Computed values

## Zn2SSe (#115)
RS-DDH results
theoretical band gap: 2.8 eV

## Sc3N2 (#164), biaxially strained by +1% in the (0001) plane
v2-sregTM results
theoretical band gap: 0.0 eV

## NaCuC2 (#123), biaxially strained by +2% in the (110) plane
HSE06 results
theoretical band gap: 2.1 eV

## chalcopyrite ZGP (#122)
HSE06 results
theoretical band gap: 1.9 eV
measured: band gap = 2.2 eV

## CsKH2 (#160), in the CsRbH2 lattice
mBEEF results
theoretical band gap: 3.3 eV

## Hg5S3SeTe (#160), in the Cd5S3SeTe lattice
r²SCAN results
theoretical band gap: 0.0 eV

## TiTaMo6 (#38)
r²SCAN results
theoretical band gap: 0.0 eV

## CrF3 (R-3c)
HISS results
theoretical band gap: 5.9 eV

## Mg3Zn4O7 (#160), (0001) biaxial strain, ε_∥ = +3%, ε_⊥ = 0
PBEsol results
theoretical band gap: 1.1 eV

## HfPtSi (#216), uniaxially strained by +1% along [001]
LDA results
theoretical band gap: 1.3 eV

## Sr3Lu2Ag2O5Se2 (I4/mmm)
r2SCAN+D3(BJ) results
theoretical band gap: 1.7 eV

## SnGe7 (#146)
HSE06 results
theoretical band gap: 0.0 eV
measured: SnGe7 (alloy, Fd-3m): band gap = 0.44 eV (film, 295 K, micro-photoluminescence peak of the direct band-edge emission)

## TiTaAuC (#160)
HSE06 results
theoretical band gap: 0.0 eV

## NiMo3Se8 (#148)
LDA results
theoretical band gap: 0.0 eV

## Ga6As5Sb (P-4m2)
HSE06 results
theoretical band gap: 1.0 eV

## Sn4GeS5 (R-3m)
PBEsol results
theoretical band gap: 0.0 eV

## HgMoO4 (C2/c)
WC results
theoretical band gap: 2.3 eV

## Cs4AuAgAs2 (#12)
DD-RSH-CAM results
theoretical band gap: 1.9 eV

## YGaBAs3 (#20)
PBEsol results
theoretical band gap: 0.0 eV

## SnPb2O6 (#12)
HSE06 results
theoretical band gap: 1.7 eV

## yttrium sulfide fluoride (YSF) (#187), in the YSeF lattice
DD-RSH-CAM results
theoretical band gap: 3.3 eV

## Mo2Al (#139)
PBEsol results
theoretical band gap: 0.0 eV

## MgSe (R3m), +0.8% uniaxial strain along [1-100]
PBEsol results
theoretical band gap: 2.5 eV
measured: unstrained MgSe (zinc blende, F-43m): band gap = 4.05 eV (300 K)

## PdNb2Se6 (#12), in the PdNb2S6 lattice
rVV10 results
theoretical band gap: 0.0 eV